First-principles data

We ran PET-OMAD-S (machine-learned potential) on ordered W0.8Mo0.2 (No. 166) (+1% (0001) biaxial strain) and found that its lowest zone-center optical phonon frequency (negative if imaginary) is 152.6 cm-1.
When ordered Ga0.75Al0.25N (No. 156) (+2.4% (10-10) biaxial strain) is calculated with GFN1-xTB (tight binding), the strain energy is 8.671 meV per atom and the mean in-plane normal stress in the tension-positive convention is 4.332 GPa.
When Ta3VSe10 (Pm) (at 5 GPa) is calculated with GGA-PBEsol, the lattice constant a is 4.965 Å, the cell length b is 4.822 Å, the unit cell dimension c is 14.29 Å, the ρ_calc is 6.847 g/cc, the average distance from each atom to its closest neighbor is 2.406 Å and the mean first-shell distance ⟨R⟩ for the Se site is 2.486 Å.
We ran LDA on B5GaN3P3 (No. 38) and found that its CBM effective mass is 0.14 m₀.
When Na2S6TeV3 (No. 189) is calculated with PET-MAD-S 1.6 (machine-learned potential), the GH is 30.64 GPa, the E_VRH is 79.40 GPa, the second-order elastic constant C11 is 151.8 GPa, the second-order elastic constant C12 is 44.26 GPa, the second-order elastic constant C13 is 9.55 GPa and the second-order elastic constant C33 is 154.8 GPa.
We ran WC on ordered Hf0.25Zr0.5Ti0.25Si (No. 25) (pressure: 3 GPa) and found that its electronic DOS in a window of about ±0.2 eV centered on the Fermi energy is 0.420 states/eV per atom.
We ran GGA-PBE on B6N5P (No. 8) and found that its shortest bond length from P to its first coordination sphere is 1.798 Å and its first-shell P bond distance (max.) is 1.852 Å.
When rock salt indium mononitride is calculated with GGA-PBEsol, the incompressibility is 182 GPa. When it is measured, the bulk modulus is 170 GPa.